Computed values

Gd4O4Se3 (space group #38) by DFT-HSE06 => calculated smallest direct gap 2.07 eV; vs expt.: Gd4O4Se3 (C2/m): band gap = 1.46 eV (powder, diffuse reflectance)
GaGeO3 (space group #162) by Boltzmann equation in r2SCAN => relative coherence contribution to the lattice thermal conductivity at room temperature (BTE, r2SCAN) 1.18 %, highest-to-lowest directional ratio of lattice thermal conductivity κ_l at room temperature obtained by solving the BTE with r2SCAN force constants 2.01, r2SCAN phonon thermal conductivity κ_ph in the direction of poorest heat conduction at room temperature 21.6 W/m·K, ⟨Γ/ω⟩ (phonon BTE, r2SCAN, 300 K) 0.94 %, average κ_L at room temperature (BTE, r2SCAN) 36.20 W/m·K